Simulation summary

Calculations on D022 TaAl3 (I4/mmm) with DFT (PBEsol) yield a unit cell dimension a of 3.834 Å, a c lattice constant of 8.512 Å, a crystal density of 6.950 g/cc and an average nearest-neighbor distance of 2.711 Å. Experimentally, it has a = 3.84 Å (tI8) and a density of 7.02 g/cm³ (given as specific gravity).
Calculations on a two-dimensional crystal of GeSe with vdW-DF-C09 yield an ionisation energy of 4.63 eV.
With DFT (PBE), we obtain for orthorhombic GeZrO3 (#62) a directional harmonic mean hole mass ⟨1/m_h*⟩⁻¹ of 1.725 m_e.
Calculations on cubic Na3PS4 (#217) (uniaxially strained by +1.5% along [111]) with optB88-vdW yield an E(ε) − E(0) of -1.498 meV atom⁻¹ and a σ (uniaxial, tension positive) of -0.115 GPa.
With DFT (PBE), we obtain for NaLiS2 (P63/mmc) (+0.8% uniaxial strain along [1-100]) a calculated bandgap of 0.88 eV.
With DFT (PBE), we obtain for orthorhombic VHf2TiO8 (#47) a net spin moment of 0.08 Bohr magnetons per atom.
With PET-OMat-S (machine-learned potential), we obtain for trigonal NbZrCN (#156) a c44 of 90.46 GPa, a Hill-averaged Poisson ratio of 0.278, an aggregate compressional wave velocity V_P of 7.486 km/s, a v_t (polycrystal) of 4.151 km/s and an elastic-constant Debye temperature T_D of 604.6 K.
With PBE+D3(BJ), we obtain for Sb4Se3S3 (Pmn21) (-2.4% biaxial strain in the (010) plane, other dimensions held) a calculated direct gap E_g,dir of 0.860 eV. When Sb4Se3S3 (alloy, Pnma) is measured, the band gap is 1.33 eV (nanostructure, optical absorption).
With DFT (PBE), we obtain for rhombohedral AlRu2BiO6 (#146) a calculated bandgap of 0.00 eV.
Calculations on rhombohedral ordered W0.5Mo0.5S2 (#160) (under uniaxial strain of +3% in the [11-20] direction, other dimensions fixed) with GFN1-xTB (tight binding) (remark: doubtful: it relaxed to a cell whose proportions differ from the given one's by over 8%) yield an electron band mass of 0.81 m_e.
With DFT (PBEsol), we obtain for rhombohedral ScLaO3 (#167) (P = 4 GPa) an electron band mass of 1.02 m_e.
With SCAN, we obtain for triclinic InAlGa2Y2N6 (#1) (uniaxially strained by +1.5% along [001]) (remark: doubtful) a directional harmonic mean hole mass ⟨1/m_h*⟩⁻¹ of 1.562 m_e.